First-principles data

Mg2CdZn3O6 in No. 156 was studied in HSE, where its calculated largest eigenvalue gap in the neighborhood of the Fermi level equals 2.998 eV and its calculated gap between the highest occupied and lowest unoccupied levels equals 2.998 eV. Within r2SCANh, the neutral O interstitial in InAl2P2As in No. 156 (24-atom cell) is found to have a calculated largest eigenvalue gap in the neighborhood of the Fermi level of 1.979 eV and a calculated gap between the highest occupied and lowest unoccupied levels of 1.979 eV. Within GGA-PBEsol, scheelite-type AgReO4 is found to have a calculated largest eigenvalue gap in the neighborhood of the Fermi level of 1.797 eV and a calculated gap between the highest occupied and lowest unoccupied levels of 1.797 eV. Al2SbAs in P-4m2 was studied in HSE06@PBE, where its calculated largest eigenvalue gap in the neighborhood of the Fermi level equals 1.296 eV and its calculated gap between the highest occupied and lowest unoccupied levels equals 1.296 eV. Within WC, ScInN2 in No. 25 is found to have a calculated largest eigenvalue gap in the neighborhood of the Fermi level of 1.272 eV and a calculated gap between the highest occupied and lowest unoccupied levels of 1.272 eV. Within GGA-PBE, Ta substituting for W in WO3 in P4/nmm (12.5% Ta) is found to have a calculated largest eigenvalue gap in the neighborhood of the Fermi level of 0.898 eV and a calculated gap between the highest occupied and lowest unoccupied levels of 0.000 eV. In the lab, undoped WO3 (phase not stated) shows a band gap of 2.8 eV (indirect, approximate). A neutral vacant Sn site in ilmenite CdSnO3 in No. 148 (30-atom cell) was studied in HSE06@PBE (remark: doubtful), where its calculated largest eigenvalue gap in the neighborhood of the Fermi level equals 0.346 eV. Measurements on undoped CdSnO3 (ilmenite, R-3) find a band gap of 3.07 eV. Within GGA-PBE, Zn incorporated on the Al sublattice in InAlP2 in No. 119 (1 in 8) is found to have a calculated largest eigenvalue gap in the neighborhood of the Fermi level of 1.264 eV and a calculated gap between the highest occupied and lowest unoccupied levels of 0.000 eV. Experiment gives In0.5Al0.5P (zincblende random alloy, F-43m) a smallest direct gap of 2.6 eV (film, low-temperature optical absorption).